Simulation summary

Compound & Symmetry & Method & Remark & Result & lab value \\
\hline
cubic LaAg & #221 & PET-OMat-S (machine-learned potential) & - & GH 19.05 GPa; E_VRH 50.47 GPa; single-crystal elastic constant C11 74.16 GPa; single-crystal elastic constant C12 34.91 GPa; single-crystal elastic constant C44 18.68 GPa; νH 0.325 & C11 = 60.3 GPa (270 K, elastic constant measurement), C12 = 43.2 GPa (270 K, elastic constant measurement), C44 = 20.9 GPa (270 K, elastic constant measurement) \\
trigonal InAlP2 & #156 & PET-MAD-S 1.6 (machine-learned potential) & - & GH 36.51 GPa; E_VRH 93.73 GPa; single-crystal elastic constant C11 124.4 GPa; single-crystal elastic constant C12 53.39 GPa; single-crystal elastic constant C13 35.35 GPa; single-crystal elastic constant C33 152.9 GPa & - \\
SiPb & I-4m2 & SevenNet-l3i5 (machine-learned potential) & doubtful: the cell is unstable against strain in DFT & GH 10.68 GPa; E_VRH 29.95 GPa; single-crystal elastic constant C11 67.40 GPa; single-crystal elastic constant C12 49.77 GPa; single-crystal elastic constant C13 27.58 GPa; single-crystal elastic constant C33 116.6 GPa & - \\
cubic ZrCo2 & #227 & EAM (force field) & - & GH 64.02 GPa; E_VRH 169.8 GPa; single-crystal elastic constant C11 228.1 GPa; single-crystal elastic constant C12 129.6 GPa; single-crystal elastic constant C44 76.33 GPa; νH 0.326 & C11 = 233 GPa \\
trigonal Al2SbAs & #156 & GGA-PBE & - & GH 32.35 GPa; E_VRH 81.47 GPa; single-crystal elastic constant C11 103.0 GPa; single-crystal elastic constant C12 36.71 GPa; single-crystal elastic constant C13 26.82 GPa & - \\
monoclinic Sn2GeSiO8 & #12 & rigid-ion Morse (force field) & - & GH 120.6 GPa; E_VRH 309.3 GPa; highest zone-center phonon frequency of the computed cell 958.6 cm-1; total energy with respect to the P2/m-ordered phase 14.14 meV atom⁻¹; νH 0.282; vL (polycrystal) 8.004 km/s & - \\
cubic Fe5CdO8 & #216 & SevenNet-l3i5 (machine-learned potential) & - & GH 40.70 GPa; E_VRH 111.8 GPa; single-crystal elastic constant C11 175.0 GPa; single-crystal elastic constant C12 133.1 GPa; single-crystal elastic constant C44 63.34 GPa; νH 0.373 & - \\
CuPt-ordered AlGaAs2 & - & GGA-PBEsol & - & GH 41.13 GPa; E_VRH 103.4 GPa & - \\
orthorhombic PtPdGeSi & #31 & PET-OMat-S (machine-learned potential) & - & GH 53.15 GPa; E_VRH 142.1 GPa & - \\
tetragonal Ge3Sn & #115 & GFN1-xTB (tight binding) & - & GH 27.83 GPa; E_VRH 73.61 GPa; single-crystal elastic constant C11 108.5 GPa; single-crystal elastic constant C12 43.77 GPa; single-crystal elastic constant C13 55.66 GPa; single-crystal elastic constant C33 94.15 GPa & - \\
Cu2GaInO4 & P-3m1 & GGA-PBEsol & - & GH 43.61 GPa; E_VRH 119.0 GPa; single-crystal elastic constant C11 188.4 GPa; single-crystal elastic constant C12 86.43 GPa; single-crystal elastic constant C13 110.9 GPa & - \\
trigonal TiCoAl & #156 & EAM (force field) & doubtful: it relaxed to a cell whose proportions differ from the given one's by over 8% & GH 42.87 GPa; E_VRH 112.8 GPa; single-crystal elastic constant C11 177.4 GPa; single-crystal elastic constant C12 77.41 GPa; single-crystal elastic constant C13 58.26 GPa; single-crystal elastic constant C33 176.6 GPa & - \\
zinc-blende GaSb & F-43m & DFT-LDA & - & GH 34.52 GPa; E_VRH 85.82 GPa; energy difference ΔE with respect to the wurtzite phase -12.93 meV atom⁻¹ & shear modulus = 34.2 GPa (isotropic average of measured elastic constants), Young's modulus = 76 GPa (cubic, 298 K) \\
tetragonal Ba2HfZrO6 & #123 & MACE-MPA-0 (machine-learned potential) & - & GH 90.93 GPa; E_VRH 228.0 GPa; single-crystal elastic constant C11 293.6 GPa; single-crystal elastic constant C12 85.04 GPa; single-crystal elastic constant C13 84.54 GPa; single-crystal elastic constant C33 292.9 GPa & - \\
monoclinic RuFeTe4 & #10 & r²SCAN & - & GH 76.77 GPa; E_VRH 185.0 GPa; νH 0.205; vL (polycrystal) 4.988 km/s; speed of sound (shear waves, polycrystal) 3.038 km/s & - \\
SnSi7 & P-43m & GGA-PBE & - & GH 53.72 GPa; E_VRH 131.3 GPa; single-crystal elastic constant C11 133.4 GPa; single-crystal elastic constant C12 51.24 GPa; single-crystal elastic constant C44 64.30 GPa & - \\
orthorhombic Zn4SSe2Te & #38 & PET-OMAD-S (machine-learned potential) & - & GH 26.59 GPa; E_VRH 69.57 GPa; νH 0.308; vL (polycrystal) 4.275 km/s; speed of sound (shear waves, polycrystal) 2.252 km/s; elastic Debye temperature θD 263.9 K & - \\
monoclinic W3TaGe2Si6 & #12 & SevenNet-l3i5 (machine-learned potential) & - & GH 90.93 GPa; E_VRH 238.9 GPa; νH 0.314; vL (polycrystal) 5.771 km/s; speed of sound (shear waves, polycrystal) 3.008 km/s; elastic Debye temperature θD 411.8 K & - \\
Hg3SeTe2 & Imm2 & PET-OMat-S (machine-learned potential) & - & GH 14.58 GPa; E_VRH 38.65 GPa; νH 0.326; vL (polycrystal) 2.753 km/s; speed of sound (shear waves, polycrystal) 1.400 km/s; elastic Debye temperature θD 143.0 K & - \\
Ga4Te2SeS & P3m1 & DFT-LDA & - & GH 16.91 GPa; E_VRH 43.03 GPa; single-crystal elastic constant C11 88.29 GPa; single-crystal elastic constant C12 26.64 GPa; single-crystal elastic constant C13 15.44 GPa & - \\
monoclinic Pt3Pd2Ni3Si4 & #6 & MACE-MPA-0 (machine-learned potential) & - & GH 37.92 GPa; E_VRH 106.4 GPa & - \\
orthorhombic CsKCa2P2 & #47 & PET-MAD-S 1.6 (machine-learned potential) & - & GH 14.56 GPa; E_VRH 37.02 GPa & - \\
hexagonal Ge3Hf3N8 & #174 & SevenNet-0 (machine-learned potential) & - & GH 34.45 GPa; E_VRH 95.59 GPa; single-crystal elastic constant C11 181.7 GPa; single-crystal elastic constant C12 136.4 GPa; single-crystal elastic constant C13 95.67 GPa; single-crystal elastic constant C33 254.6 GPa & - \\
K2Te & Fm-3m & DFT-LDA & - & GH 7.40 GPa; E_VRH 19.35 GPa; single-crystal elastic constant C11 26.81 GPa; single-crystal elastic constant C12 11.79 GPa; single-crystal elastic constant C44 7.32 GPa & - \\